DFT-PBE gives beta-copper monochloride (+1% biaxial strain in the (0001) plane) a lattice parameter along the a axis of 3.869 Å, a c lattice constant of 6.277 Å, a volumetric mass density of 4.041 g/cm3, an average nearest-neighbor distance ⟨dNN⟩ of 2.357 Å, a shortest Cu–neighbor distance in the first coordination shell of 2.357 Å and a first-shell Cu bond distance (max.) of 2.366 Å. In experiments on unstrained CuCl (P63mc), a = 3.91, c = 6.42 Å (diffraction). In experiments on unstrained CuCl (nantokite, F-43m), the density is 4.136 g/cm³ (298 K).

DFT-PBE predicts that cubic double perovskite strontium zinc tungstate (at 4 GPa) has a lattice parameter along the a axis of 7.969 Å, a volumetric mass density of 6.832 g/cm3, an average nearest-neighbor distance ⟨dNN⟩ of 2.115 Å, a shortest O–neighbor distance in the first coordination shell of 1.922 Å, a first-shell O bond distance (max.) of 2.062 Å and a ΔV/V of -2.715 %. Measurements on Sr2ZnWO6 (Fm-3m) at ambient pressure find a = 7.956 Å (diffraction).

DFT-r2SCAN gives orthorhombic TaReS2Te2 (#44) (+1.5% biaxial strain in the (010) plane) a lattice parameter along the a axis of 7.203 Å, a length of lattice vector b of 7.484 Å, a c lattice constant of 10.44 Å, a volumetric mass density of 8.101 g/cm3, an average nearest-neighbor distance ⟨dNN⟩ of 2.517 Å and a shortest Ta–neighbor distance in the first coordination shell of 2.362 Å.

DFT-PBEsol predicts that trigonal ordered Sn0.125Si0.875C (#156) (-2% uniaxial strain along [0001]) has a lattice parameter along the a axis of 3.144 Å, a c lattice constant of 20.22 Å, a volumetric mass density of 3.947 g/cm3, an average nearest-neighbor distance ⟨dNN⟩ of 1.875 Å, a shortest Si–neighbor distance in the first coordination shell of 1.828 Å and a first-shell Si bond distance (max.) of 1.911 Å.

PBE+D3(BJ) predicts that hexagonal TaW2MoS8 (tantalum tungsten molybdenum sulfide) (#187) (+1% biaxial strain in the (0001) plane) has a lattice parameter along the a axis of 3.222 Å, a c lattice constant of 24.02 Å, a volumetric mass density of 6.929 g/cm3, an average nearest-neighbor distance ⟨dNN⟩ of 2.427 Å, a shortest W–neighbor distance in the first coordination shell of 2.421 Å and a first-shell W bond distance (max.) of 2.422 Å.

DFT-PBEsol gives orthorhombic intermetallic LaNiAl2 (#65) (-0.75% biaxial strain in the (001) plane) a lattice parameter along the a axis of 4.238 Å, a length of lattice vector b of 17.57 Å, a c lattice constant of 4.216 Å, a volumetric mass density of 5.321 g/cm3, an average nearest-neighbor distance ⟨dNN⟩ of 2.612 Å and a shortest Ni–neighbor distance in the first coordination shell of 2.392 Å.

DFT-PBE gives monoclinic La2Ir2Ga3Sb3 (lanthanum iridium gallium antimonide) (#8) (+2% biaxial strain in the (001) plane) a lattice parameter along the a axis of 11.87 Å, a length of lattice vector b of 4.737 Å, a c lattice constant of 9.259 Å, a volumetric mass density of 8.645 g/cm3, an average nearest-neighbor distance ⟨dNN⟩ of 2.673 Å and a shortest Ir–neighbor distance in the first coordination shell of 2.448 Å.

rev-vdW-DF2 gives Ge4SSe2Te (Pm) (Pm order with 44% unlike pairs) a lattice parameter along the a axis of 4.481 Å, a length of lattice vector b of 3.911 Å, a c lattice constant of 11.00 Å, a volumetric mass density of 5.240 g/cm3 and an average nearest-neighbor distance ⟨dNN⟩ of 2.560 Å.

DFT-PBE gives CoNi3Si8 (Pm-3m) (-1.5% biaxial strain in the (111) plane) a lattice parameter along the a axis of 5.370 Å, a volumetric mass density of 4.930 g/cm3, an average nearest-neighbor distance ⟨dNN⟩ of 2.311 Å, a shortest Ni–neighbor distance in the first coordination shell of 2.324 Å, a first-shell Ni bond distance (max.) of 2.352 Å and a strain along the (111) plane normal of 0.938 %.

PBE+D3(BJ) predicts that trigonal tungsten sulfide selenide (WSeS) (#164) (+1.2% uniaxial strain along [1-100]) has a lattice parameter along the a axis of 3.242 Å, a c lattice constant of 24.89 Å, a volumetric mass density of 8.707 g/cm3, an average nearest-neighbor distance ⟨dNN⟩ of 2.473 Å, a shortest S–neighbor distance in the first coordination shell of 2.420 Å and a first-shell S bond distance (max.) of 2.431 Å.

DFT-PBEsol predicts that Sb2PCl (P3m1) has a lattice parameter along the a axis of 3.790 Å, a c lattice constant of 23.79 Å, a volumetric mass density of 5.219 g/cm3, an average nearest-neighbor distance ⟨dNN⟩ of 2.785 Å, a shortest P–neighbor distance in the first coordination shell of 2.585 Å and a first-shell P bond distance (max.) of 2.637 Å.

DFT (LDA) predicts that WMoO6 (Imma) (+2.4% uniaxial strain along [001]) has a lattice parameter along the a axis of 7.425 Å, a length of lattice vector b of 7.426 Å, a c lattice constant of 8.006 Å, a volumetric mass density of 5.654 g/cm3, an average nearest-neighbor distance ⟨dNN⟩ of 1.807 Å and a shortest W–neighbor distance in the first coordination shell of 1.744 Å.

DFT-PBE gives orthorhombic In2GaNAs2 (#44) a lattice parameter along the a axis of 3.921 Å, a length of lattice vector b of 12.23 Å, a c lattice constant of 5.609 Å, a volumetric mass density of 5.720 g/cm3, an average nearest-neighbor distance ⟨dNN⟩ of 2.289 Å and a shortest In–neighbor distance in the first coordination shell of 2.199 Å.

DFT-PBE gives orthorhombic TiWO5 (titanium tungsten oxide) (#31) (+0.8% biaxial strain in the (001) plane) a lattice parameter along the a axis of 3.832 Å, a length of lattice vector b of 3.971 Å, a c lattice constant of 12.57 Å, a volumetric mass density of 5.410 g/cm3, an average nearest-neighbor distance ⟨dNN⟩ of 1.805 Å and a shortest O–neighbor distance in the first coordination shell of 1.682 Å.

DFT-PBE gives hexagonal ordered W0.125Mo0.875N (#187) (-0.8% biaxial strain in the (0001) plane) a lattice parameter along the a axis of 2.836 Å, a c lattice constant of 22.93 Å, a volumetric mass density of 10.06 g/cm3, an average nearest-neighbor distance ⟨dNN⟩ of 2.154 Å, a shortest W–neighbor distance in the first coordination shell of 2.132 Å and a first-shell W bond distance (max.) of 2.132 Å.

DFT-PBEsol gives monoclinic hafnium(IV) oxide (+1.2% biaxial strain in the (001) plane) a lattice parameter along the a axis of 5.139 Å, a length of lattice vector b of 5.219 Å, a c lattice constant of 5.197 Å, a volumetric mass density of 10.19 g/cm3, an average nearest-neighbor distance ⟨dNN⟩ of 2.083 Å and a shortest O–neighbor distance in the first coordination shell of 2.054 Å. In experiments on HfO2 (P21/c), a = 5.116, b = 5.172, c = 5.295 Å (on the paper's own axes). In experiments on unstrained HfO2 (monoclinic, baddeleyite type, P21/c), the density is 10.108 g/cm³ (298 K, X-ray density).

DFT-r2SCAN predicts that rhombohedral PbCdSeTe (#160) (-1.5% uniaxial strain along [11-20]) has a lattice parameter along the a axis of 4.328 Å, a c lattice constant of 21.32 Å, a volumetric mass density of 7.655 g/cm3, an average nearest-neighbor distance ⟨dNN⟩ of 2.969 Å, a shortest Pb–neighbor distance in the first coordination shell of 3.099 Å and a first-shell Pb bond distance (max.) of 3.208 Å.

DFT-PBEsol predicts that tetragonal intermetallic Ni2Cu (#139) (-1% biaxial strain in the (001) plane) has a lattice parameter along the a axis of 2.444 Å, a c lattice constant of 10.65 Å, a volumetric mass density of 9.448 g/cm3, an average nearest-neighbor distance ⟨dNN⟩ of 2.430 Å, a shortest Ni–neighbor distance in the first coordination shell of 2.424 Å and a first-shell Ni bond distance (max.) of 2.504 Å.

DFT-PBEsol predicts that MgZn2-type HfAl2 (+1.6% biaxial strain in the (0001) plane) has a lattice parameter along the a axis of 5.292 Å, a c lattice constant of 8.568 Å, a volumetric mass density of 7.429 g/cm3, an average nearest-neighbor distance ⟨dNN⟩ of 2.755 Å, a shortest Al–neighbor distance in the first coordination shell of 2.571 Å and a first-shell Al bond distance (max.) of 2.721 Å. In experiments on unstrained HfAl2 (P63/mmc), a = 5.241, c = 8.674 Å (powder X-ray diffraction) and the density is 7.532 g/cm³ (X-ray).

DFT-r2SCAN gives monoclinic La3YO6 (lanthanum yttrium oxide) (#8) a lattice parameter along the a axis of 13.78 Å, a length of lattice vector b of 3.884 Å, a c lattice constant of 6.680 Å, a volumetric mass density of 6.371 g/cm3, an average nearest-neighbor distance ⟨dNN⟩ of 2.343 Å and a lattice angle β of the conventional cell of 118.7 deg.

DFT-PBE gives orthorhombic Pr2Mn3C6 (praseodymium manganese carbide) (#65) a lattice parameter along the a axis of 7.830 Å, a length of lattice vector b of 8.760 Å and a c lattice constant of 3.495 Å.

PBE+D3(BJ) predicts that tetragonal Bi2O2BrI (#99) has a lattice parameter along the a axis of 3.967 Å, a c lattice constant of 8.651 Å, a volumetric mass density of 8.011 g/cm3 and an average nearest-neighbor distance ⟨dNN⟩ of 2.656 Å.

DFT-PBE gives hexagonal Y2InGaO6 (yttrium indium gallium oxide) (#187) (at 1.5 GPa) a lattice parameter along the a axis of 3.617 Å, a c lattice constant of 11.93 Å, a volumetric mass density of 5.630 g/cm3, an average nearest-neighbor distance ⟨dNN⟩ of 2.076 Å, a shortest O–neighbor distance in the first coordination shell of 1.875 Å and a first-shell O bond distance (max.) of 2.314 Å.

DFT-PBEsol gives matlockite (PbFCl) (#129) a lattice parameter along the a axis of 4.066 Å, a c lattice constant of 7.185 Å, a volumetric mass density of 7.317 g/cm3, an average nearest-neighbor distance ⟨dNN⟩ of 2.701 Å, a shortest Pb–neighbor distance in the first coordination shell of 2.522 Å and a first-shell Pb bond distance (max.) of 2.522 Å. Experiment gives it a = 4.106, c = 7.23 Å (matlockite) and a density of 7.05 g/cm³ (tetragonal, 298 K).